First-principles data

Task: estimate the r2SCANh result for Ba2NH [R-3m].
Answer: volume 24.0 Å3/atom
When it is measured, the volume is 23.97 Å³/atom (293 K, diffraction).

Q: What does r²SCAN give for B1 YAs?
A: The volume is 24.7 Å3/atom.
In the lab, YAs (Fm-3m) shows a volume of 24.21 Å³/atom (diffraction).

Task: estimate the GGA-PBEsol result for ScIr2Al intermetallic [Fm-3m].
Answer: volume 14.7 Å3/atom

Task: estimate the r²SCAN result for lithium uranium chloride (Li2UCl6) [P-31m].
Answer: volume 23.7 Å3/atom

Q: What does r²SCAN give for ScMgAuZn [F-43m]?
A: The volume is 17.9 Å3/atom.

Q: What does r2SCAN+rVV10 give for calcium actinium copper oxide (Ca2AcCu3O6) [P4/mmm]?
A: The volume is 12.5 Å3/atom.

Task: estimate the r²SCAN result for Li4IrPt3 [P-6m2].
Answer: volume 13.5 Å3/atom

Task: estimate the r²SCAN result for lead zinc telluride (PbZnTe2) [P3m1].
Answer: volume 32.8 Å3/atom